Computed values

[vdW-DF3-opt2] tetragonal TiGeTe (space group P4/nmm) (remark: doubtful: it relaxed to a cell whose proportions differ from the given one's by over 8%): volume = 19.8 Å³ per atom
[HSE06] monoclinic Ga2Na2OSe3 (space group C2): volume = 22.6 Å³ per atom
[PBEsol] tetragonal Ca-Pt-Pd compound Ca2PtPd (space group P4/mmm) (remark: without LO-TO splitting): top optical phonon = 281 cm⁻¹
[LDA] hexagonal CaPtP (calcium platinum phosphide) (space group P-6m2): density of states within about 0.2 eV of the Fermi level = 0.416 states/eV per atom, mean Fermi velocity = 6.607 10⁵ m/s
[r²SCAN] tetragonal Cd2SiO4 (space group I4/mmm): energy of formation = -1.82 eV per atom
[RPA@r2SCAN] TaCr2N (space group Cmmm): energy of formation = -0.43 eV per atom
[SevenNet-0 (machine-learned potential)] A15 Cr3Si: volume = 11.5 Å³ per atom [measured: volume 11.81 Å³/atom (diffraction)]
[PBEsol] triclinic SnZn4Ge3N8 (space group P1): bulk modulus = 170 GPa
[PBE0-1/3] trigonal Sr2SeH2 (space group P-3m1): theoretical smallest direct gap = 4.915 eV
[PBEsol] Sc2GeS (space group R-3m): resistivity at 300 K = 34.3 μΩ cm
[r2SCAN+D3(BJ)] triclinic BiMgSbF12 (space group P1), under biaxial strain of +3% in the (001) plane, other dimensions fixed: energy relative to the unstrained cell = 4.713 meV/atom, mean in-plane stress, positive in tension = 1.746 GPa
[PBEsol] monoclinic ZrY2C2N (space group C2/m): volume = 14.2 Å³ per atom
[r²SCAN] orthorhombic Ca-Pd-Ni-Zn compound Ca2PdNiZn (space group Imm2), under an applied pressure of 5 GPa: lattice constant a = 4.117 Å, lattice constant b = 8.469 Å, lattice constant c = 5.394 Å, density = 5.486 g/cm³, mean distance to the nearest neighbour = 2.626 Å, shortest distance from Pd to its first shell of neighbours = 2.567 Å
[HSE06] Na2YAgI6 (space group R3) (remark: doubtful): hole mass (harmonic mean over directions) = 0.851 m_e
[PBEsol] CoCu5 (space group P4/mmm), +2.25% uniaxial strain along [001] (remark: without LO-TO splitting): top optical phonon = 261 cm⁻¹
[SevenNet-l3i5 (machine-learned potential)] cubic Re (space group Pm-3n): volume = 15.3 Å³ per atom [measured: Re (P63/mmc): volume 14.71 Å³/atom (diffraction)]
[HISS] orthorhombic Ba-Sn compound BaSn2 (space group Pnma) (remark: doubtful): theoretical smallest direct gap = 0.746 eV
[LDA] Cr3Ge (space group Pm-3n), -3% biaxial strain in the (001) plane: density of states within about 0.2 eV of the Fermi level = 0.724 states/eV per atom, energy relative to the unstrained cell = 39.66 meV/atom, mean in-plane stress, positive in tension = -19.98 GPa
[r²SCAN] trigonal Pb2BeSSe2 (space group P-3m1): density of states within about 0.2 eV of the Fermi level = 0.040 states/eV per atom
[SCAN0] ZnIn2S2Se2 (space group P1), at 4 GPa: theoretical band gap = 3.16 eV
[r²SCAN] BaCu2SiTe3Se (space group Cm): theoretical band gap = 0.90 eV
[PET-MAD-S 1.6 (machine-learned potential)] Zn4SSe2Te (space group Pmm2), +2.4% shear strain between [100] and [010]: energy relative to the unstrained cell = 0.805 meV/atom, shear stress = 0.465 GPa
[PBEsol] ScNi2Si2 (space group I4/mmm): energy of formation = -0.86 eV per atom
[PET-MAD-S 1.6 (machine-learned potential)] orthorhombic Al2Ga2N3P (space group Cmm2), +0.5% (001) biaxial strain: lowest optical phonon at the zone centre (negative if imaginary) = 158.3 cm⁻¹
[DD-r2SCANH] MgCdGe2As4 (space group I-4): theoretical band gap = 1.09 eV
[r²SCAN] CsCuS (space group Cmcm), +2.4% uniaxial strain along [010]: static permittivity = 7.3
[PET-OMat-S (machine-learned potential)] tetragonal Ti-Fe-Al compound TiFe3Al2 (space group P4/mmm) (remark: without LO-TO splitting): top optical phonon = 337 cm⁻¹
[r²SCAN] tetragonal Si7C (space group P-4m2), -0.8% (110) biaxial strain: strain normal to the (110) plane = 0.573 %
[r²SCAN] cubic Zr-Cu-Pd-Al compound ZrCuPdAl (space group F-43m): electron-phonon coupling constant λ = 0.539, electrons' mean free path at 300 K = 4.505 nm
[PBEsol] rhombohedral Th3As4 (thorium arsenide) (space group R-3m): lowest optical phonon at the zone centre (negative if imaginary) = 56.59 cm⁻¹
[rVV10] orthorhombic PbI2 (lead iodide) (space group Cmc2_1): highest zone-centre vibration of the computed cell = 121.8 cm⁻¹
[r²SCAN] Ag2InGaSeTe3 (space group P1): mean electron mass = 0.07 electron masses